CsCl-type HfCo by r²SCAN → formation enthalpy -0.41 eV/atom [measured: formation enthalpy = -85.7 kJ/mol (by direct synthesis calorimetry)]
Cs2Ba(SeO3)2 (space group R-3m) by r²SCAN → formation enthalpy -1.77 eV/atom
pyrochlore Sc2Si2O7 by r²SCAN → formation enthalpy -3.37 eV/atom
Ca5P8 (space group C2/m) by r²SCAN+rVV10 → formation enthalpy -1.09 eV/atom
rock-salt LiH by r²SCAN → formation enthalpy -0.47 eV/atom [measured: formation enthalpy = -90.5 kJ/mol (powder, tabulated standard enthalpy of formation)]
Ce4Mn4O11 (space group Pm) by r²SCAN+U → formation enthalpy -2.94 eV/atom
Cr3PdN (space group P-4m2), spin polarization neglected by r²SCAN → formation enthalpy -0.01 eV/atom
KAu4Sn6 (space group Fddd) by r²SCAN → formation enthalpy -0.21 eV/atom